At the HSE06 level, In2Al6Sb5As3 [P3m1] (-0.5% biaxial strain in the (0001) plane) shows a calculated band gap of 0.4 eV.
At the evGW@r²SCAN level, SiC2N4 [Pn-3m] (+2.4% biaxial strain in the (111) plane) shows a calculated band gap of 7.3 eV.
At the HSE06 level, silver sesquioxide [Fdd2] shows a calculated band gap of 1.7 eV.
At the MS-B86bl level, YRu3B2 [P6/mmm] shows a calculated band gap of 0.0 eV. Experiment gives it a band gap of 0 eV (a metal, no gap).
According to PBEsol+DMFT, CoCu7 [P-6m2] has a calculated band gap of 0.0 eV.
According to HSE06, W5Co2Ni5 [C2/m] has a calculated band gap of 0.0 eV.
At the HSE06@PBE level, InAlS3 [R3c] (-1% biaxial strain in the (0001) plane) shows a calculated band gap of 2.7 eV.
At the RS-DDH level, Sr2CaO2I2 [C2/m] shows a calculated band gap of 5.1 eV.
At the r2SCAN level, Ca2In [I4/mmm] shows a calculated band gap of 0.0 eV.
According to PBEsol, Ti2NbCu12 [I4/m] (at 15 GPa) has a calculated band gap of 0.0 eV.
According to HSE06, sodium tetrathioarsenate [I-42m] has a calculated band gap of 3.5 eV.
According to HSE06, MgLa2MnO6 [R-3] has a calculated band gap of 4.0 eV.
At the PBEsol+D3 level, AuInTeSe [P4mm] shows a calculated band gap of 0.0 eV.
According to r²SCAN+D4, Sr3Bi2O4Te2 [R-3m] has a calculated band gap of 1.2 eV.
At the MS-PBEl level, Al4BN4Sb [R3m] (at 1 GPa) shows a calculated band gap of 0.0 eV.
According to PBEsol, CuIrNi2Al4 [Pmm2] has a calculated band gap of 0.0 eV.